Q: What does PBE give for InAuTh (P63mc, #186)?
A: The mean atomic volume is 25.6 Å³/atom.

Task: estimate the r2SCAN result for pyrite-type osmium ditelluride.
Answer: mean atomic volume 22.3 Å³/atom
Experiment gives OsTe2 (Pa-3) a volume of 21.81 Å³/atom (diffraction).

Task: estimate the r2SCAN result for IrLi6KO6 (R-3m, #166).
Answer: mean atomic volume 9.8 Å³/atom

Task: estimate the r2SCAN result for LaOs2Si2B (P4/mmm).
Answer: mean atomic volume 15.7 Å³/atom

Q: What does PBE give for FeIr2Sb2 (P-6m2)?
A: The mean atomic volume is 17.6 Å³/atom.

Task: estimate the r2SCAN result for Be2U3 (P6/mmm, #191).
Answer: mean atomic volume 15.3 Å³/atom

Q: What does r2SCAN give for CuNiSc3Si (P21/m, #11) (spin-unpolarized)?
A: The mean atomic volume is 17.6 Å³/atom.

Q: What does r2SCAN give for AlMn4Mo2Ti (R-3m, #166)?
A: The mean atomic volume is 12.8 Å³/atom.

Task: estimate the r2SCAN result for Na5LiO6 (P-6m2, #187).
Answer: mean atomic volume 11.7 Å³/atom

Task: estimate the r2SCAN result for TiHfLa2O6 (P21/c, #14).
Answer: mean atomic volume 13.4 Å³/atom

Q: What does r2SCAN give for Ag3Na2KAs2 (R-3m, #166)?
A: The mean atomic volume is 24.2 Å³/atom.

Task: estimate the r2SCAN result for IrZr (Cmcm, #63).
Answer: mean atomic volume 18.2 Å³/atom
As measured, IrZr (Pm-3m) has a volume of 18.26 Å³/atom (diffraction).

Task: estimate the PBE result for Hg3Rb2Se4 (Ibam, #72).
Answer: mean atomic volume 32.8 Å³/atom

Task: estimate the r2SCAN result for Ag2K2GeSe4 (C2/c, #15).
Answer: mean atomic volume 27.9 Å³/atom

Task: estimate the r2SCAN result for lithium aluminum hexafluoride (P21/c, #14).
Answer: mean atomic volume 9.1 Å³/atom

Q: What does r2SCAN give for MgAu2 (I4/mmm)?
A: The mean atomic volume is 17.6 Å³/atom.

Task: estimate the r2SCAN result for B2CN2 (R3m, #160).
Answer: mean atomic volume 5.9 Å³/atom

Task: estimate the r2SCAN+rVV10 result for SrLaNI2 (Ima2).
Answer: mean atomic volume 32.1 Å³/atom

Task: estimate the r2SCAN result for Ni4Np3Ge4 (Immm, #71).
Answer: mean atomic volume 17.2 Å³/atom

Task: estimate the r2SCAN result for ReCr5B4 (Amm2, #38).
Answer: mean atomic volume 9.2 Å³/atom

Q: What does r2SCAN give for AlBeU (C2/m, #12)?
A: The mean atomic volume is 16.5 Å³/atom.

Q: What does r2SCAN+rVV10 give for Rb4Si2Se3S3 (Cm, #8)?
A: The mean atomic volume is 30.9 Å³/atom.

Task: estimate the PBE result for Heusler ScPd2In (Fm-3m).
Answer: mean atomic volume 17.9 Å³/atom

Q: What does r2SCAN+rVV10 give for AgMgN (Fddd)?
A: The mean atomic volume is 13.2 Å³/atom.

Q: What does r2SCAN give for gadolinium oxide fluoride (Cm, #8)?
A: The mean atomic volume is 19.9 Å³/atom.

Task: estimate the HSEsol result for Ca4CsP3 (P4/mmm, #123).
Answer: mean atomic volume 33.4 Å³/atom

Task: estimate the r2SCAN result for Al4Os3Si (P4/mmm, #123).
Answer: mean atomic volume 13.4 Å³/atom

Task: estimate the r2SCAN+rVV10 result for ThUTe (P4mm).
Answer: mean atomic volume 26.7 Å³/atom

Q: What does r2SCAN give for double perovskite Cs2NaScBr6 (Fm-3m)?
A: The mean atomic volume is 34.2 Å³/atom.

Q: What does r2SCAN give for Ru8Sr3Ge8 (C222, #21) (spin-unpolarized)?
A: The mean atomic volume is 21.4 Å³/atom.

Task: estimate the r2SCAN+rVV10 result for monoclinic MnSb2S4.
Answer: mean atomic volume 25.2 Å³/atom
Experimentally, MnSb2S4 (Pnma) has a volume of 22.45 Å³/atom (diffraction).

Task: estimate the r2SCAN result for NaPbAs (P63mc).
Answer: mean atomic volume 28.7 Å³/atom